Simulation summary

We ran GGA-PBE on zincblende gallium nitride in F-43m, no. 216 and found that its mean atomic volume is 11.9 Å3/atom. In the lab, GaN (P63mc) shows a volume of 11.52 Å³/atom (diffraction).

We ran GGA-PBEsol on rocksalt barium selenide and found that its mean atomic volume is 35.1 Å3/atom. Experimentally, it has a volume of 35.94 Å³/atom (diffraction).

We ran r²SCAN on MgCu2Ge in Fm-3m, no. 225 and found that its mean atomic volume is 14.0 Å3/atom.

When L12 AuCu3 in Pm-3m, no. 221 (pressurized to 8 GPa) is calculated with SCAN, the mean atomic volume is 12.2 Å3/atom. As measured, AuCu3 (Pm-3m) at ambient pressure has a volume of 13.08 Å³/atom (diffraction).

When TaP (tantalum phosphide) in I41md, no. 109 (pressurized to 2 GPa) is calculated with GGA-PBEsol, the mean atomic volume is 15.3 Å3/atom.

When Y2CdHg in P4/mmm, no. 123 is calculated with DFT-LDA, the mean atomic volume is 23.9 Å3/atom.

When ZrNbC2 in P4/mmm, no. 123 is calculated with GGA-PBEsol, the mean atomic volume is 11.8 Å3/atom.

We ran GGA-PBE on Mo3TiN4 in Pm-3m, no. 221 and found that its mean atomic volume is 10.1 Å3/atom.

When HgZn2SeTe2 in I-4m2, no. 119 is calculated with DFT-LDA, the mean atomic volume is 26.9 Å3/atom.

We ran PET-OMat-S (machine-learned potential) on cubic ReO3 in Pm-3m (-1.2% biaxial strain in the (001) plane) and found that its mean atomic volume is 13.3 Å3/atom. When unstrained ReO3 (Pm-3m) is measured, the volume is 13.02 Å³/atom (diffraction).

When LaPb3 in Pm-3m, no. 221 is calculated with DFT-LDA, the mean atomic volume is 28.1 Å3/atom. When it is measured, the volume is 29.52 Å³/atom (diffraction).

We ran GGA-PBE on layered LiRhO2 in R-3m, no. 166 and found that its mean atomic volume is 9.7 Å3/atom.

When wurtzite zinc sulfide in P63mc, no. 186 (pressurized to 2.5 GPa) is calculated with GGA-PBEsol, the mean atomic volume is 18.7 Å3/atom. As measured, ZnS (P63mc) at ambient pressure has a volume of 19.81 Å³/atom (diffraction).

We ran GGA-PBE on β-LiPb in Pm-3m and found that its mean atomic volume is 22.8 Å3/atom. Experiment gives it a volume of 21.84 Å³/atom (diffraction).

We ran PET-OMat-S (machine-learned potential) on NbW2 in P-3m1, no. 164 and found that its mean atomic volume is 16.8 Å3/atom.

We ran GGA-PBEsol on NaIn2 in P63/mmc and found that its mean atomic volume is 25.8 Å3/atom.

When 3C-silicon carbide is calculated with PBE+D3 (remark: doubtful), the mean atomic volume is 10.3 Å3/atom. In the lab, it shows a volume of 10.35 Å³/atom (diffraction).

We ran PET-MAD-S 1.6 (machine-learned potential) on Lu (lutetium) in P63/mmc, no. 194 and found that its mean atomic volume is 28.1 Å3/atom. Experimentally, Lu (P63/mmc) has a volume of 29.50 Å³/atom (diffraction).

We ran GGA-PBEsol on cristobalite-type boron phosphate (ε_biax = +1% in the (001) plane) and found that its mean atomic volume is 10.8 Å3/atom. Experimentally, unstrained BPO4 (I-4) has a volume of 10.38 Å³/atom (diffraction).

When SrTl in Pm-3m, no. 221 is calculated with vdW-DF, the mean atomic volume is 36.5 Å3/atom. As measured, it has a volume of 32.92 Å³/atom (diffraction).

We ran r²SCAN on K2WCl6 (potassium hexachlorotungstate(IV)) in Fm-3m, no. 225 and found that its mean atomic volume is 25.9 Å3/atom.

When rocksalt barium sulfide (pressurized to 0.5 GPa) is calculated with DFT-LDA, the mean atomic volume is 30.7 Å3/atom. Experiment gives BaS (Fm-3m) at ambient pressure a volume of 32.58 Å³/atom (diffraction).

When rocksalt scandium phosphide is calculated with SevenNet-l3i5 (machine-learned potential), the mean atomic volume is 18.8 Å3/atom. In experiments on it, the volume is 18.74 Å³/atom (diffraction).

When BaPb2As2 in P-3m1 is calculated with GGA-PBE, the mean atomic volume is 34.0 Å3/atom.